Computed values

## Li₃Sb(112̄0) surface [P6₃/mmc], 6.8 Å thick layer
DFT-LDA results
computed smallest direct gap: 0.882 eV
observed: Li3Sb (Fm-3m): smallest direct gap 3.1 eV (film, optical)

## AlGa₅P₆ [P31m]
DFT (PBE) results
mixing energy relative to GaP and AlP in the P63mc structure: 1.512 meV/atom

## Hf2ZrTiSi4 [Pm]
DFT (PBEsol) results
a-axis length: 5.174 Å
b-axis length: 3.727 Å
cell length c: 6.780 Å

## CoPtNi(010) surface [Imm2], 5.4 Å thick layer
PET-OMat-S (machine-learned potential) results
specific surface energy: 2.28 J/m^2

## perovskite KMgF₃ [Pm3̄m], Bi on the Mg site, 12.5% Bi doping
DFT (PBEsol) results
remark: doubtful
maximum local spin moment: 0.121 Bohr magnetons

## Cu6In3ScGa2O12 [P-31m]
DFT (PBE) results
remark: doubtful: it includes the strain energy of another functional's geometry
heat of formation: -1.34 eV per atom

## In₃GaN₄ [R3m]
HSE06 hybrid DFT results
computed band gap: 0.82 eV

## WMn [Cmmm]
DFT (PBEsol) results
a-axis length: 3.099 Å
b-axis length: 4.281 Å
cell length c: 4.053 Å
mass per unit volume: 14.75 g/cc
average nearest-neighbor distance: 2.551 Å
shortest interatomic distance d_min: 2.551 Å